Computed values

## ordered PbSe0.5Te0.5 [C2/m, no. 12], R-3m atomic arrangement
DFT (PBEsol) results
energy relative to the C2/m order: -11.56 meV/atom

## manganese(II) oxide (MnO) [R-3m, no. 166]
r2SCAN meta-GGA results
calculated band gap: 1.82 eV
lab value: MnO (Fm-3m): band gap = 3.6 eV

## ordered Sb2Se0.5Te2.5 [P1, no. 1], +1% biaxial (010) strain at constant perpendicular cell length
r2SCAN+D3(BJ) results
mean distance to the nearest neighbour: 2.956 Å
shortest distance from Se to its first shell of neighbours: 2.749 Å
longest distance from Se to its first shell of neighbours: 2.868 Å

## GaAl5As6 [Cm], +2% uniaxial strain along [100]
PET-OMAD-S (machine-learned potential) results
volume: 23.1 Å³ per atom

## SnSi2O6 [C2, no. 5], P = 9 GPa
r2SCAN meta-GGA results
electron effective mass: 0.51 electron masses

## ordered HgS0.5Se0.5 [P3m1, no. 156], -1% [0001] uniaxial strain
PET-OMat-S (machine-learned potential) results
remark: without LO-TO splitting
highest zone-center phonon: 226 cm⁻¹

## SbTaBr8 [P2/m, no. 10]
PBE+D3(BJ) results
formation energy: -0.93 eV per atom

## B-Nb2O5 [C2/c]
DFT (PBE) results
formation energy: -2.70 eV per atom
lab value: Nb2O5 (phase not stated): formation enthalpy = -1900.8 kJ/mol (298 K)

## AlInO3 [R3c, no. 161]
MACE-MPA-0 (machine-learned potential) results
remark: without LO-TO splitting
highest zone-center phonon: 650 cm⁻¹

## zinc silicon nitride (ZnSiN2) [R3m, no. 160], P = 15 GPa
DFT (PBEsol) results
hole mass (harmonic mean over directions): 0.668 m_e

## orthorhombic perovskite barium titanate, -0.75% biaxial strain parallel to (010)
GLLB-SC results
electron effective mass: 0.87 electron masses
lab value: BaTiO3 (P4mm): electron mass = 6.5 m_e (n-type)

## rhombohedral perovskite rubidium germanium iodide
r2SCAN meta-GGA results
formation energy: -1.02 eV per atom

## HfZr3Se8 [C2/m]
r2SCAN meta-GGA results
volume: 26.1 Å³ per atom

## 4H-silicon carbide, +1% biaxial strain parallel to (10-10)
DFT (PBEsol) results
lowest optical phonon at the zone centre (negative if imaginary): 187.6 cm⁻¹
mean electronic relative permittivity: 7.259
lab value: unstrained SiC (4H, P63mc): electronic permittivity = 6.56 (in the basal plane)

## Nb2TaK3O9 [Cmmm, no. 65], +1.6% biaxial strain parallel to (001)
MACE-MPA-0 (machine-learned potential) results
volume: 13.6 Å³ per atom

## ScB5As6 [Amm2, no. 38]
DFT-LDA results
volume: 15.5 Å³ per atom